We ran GGA-PBEsol on C1 N3 Zr4 (space group R-3m) (+0.75% biaxial strain in the (10-10) plane) and found that its average volume per atom is 12 A^3/atom.
We ran GGA-PBEsol on K1 Li1 Mn3 O6 (space group C2) and found that its average volume per atom is 12 A^3/atom.
When Li3 Mn3 O8 Sb1 (space group C2/m) (+2.4% biaxial strain in the (001) plane) is calculated with GGA-PBEsol, the average volume per atom is 11 A^3/atom.
When quartz (SiO2) (space group P3121) is calculated with GGA-PBE, the average volume per atom is 13 A^3/atom. Experimentally, it has a volume of 12.54 Å³/atom (diffraction).
When ordered SnSe0.5Te0.5 (space group P4/mmm) is calculated with GGA-PBEsol, the average volume per atom is 29 A^3/atom.
When Cd1 Cl6 K2 Pb1 (space group P4/mmm) is calculated with GGA-PBEsol, the average volume per atom is 32 A^3/atom.
When Re4SeTe7 (space group P3m1) is calculated with rev-vdW-DF2, the average volume per atom is 25 A^3/atom.
When ordered Hf0.5Ti0.5Si2 (space group Amm2) is calculated with GGA-PBEsol, the average volume per atom is 15 A^3/atom.
When Cu1 In1 Li1 S3 (space group Imm2) (at 1.5 GPa) is calculated with GGA-PBEsol, the average volume per atom is 18 A^3/atom.
When ordered W0.5Mo0.5Se2 (space group P-6m2) (+1% biaxial strain in the (0001) plane) is calculated with r2SCAN+D3(BJ), the average volume per atom is 21 A^3/atom.
We ran GGA-PBEsol on Mg2 S1 Te3 Zn2 (space group Cm) and found that its average volume per atom is 28 A^3/atom.
We ran optB86b-vdW on Fe2 Pd1 Pt1 (space group P4/mmm) (-3% biaxial strain in the (100) plane) and found that its average volume per atom is 13 A^3/atom.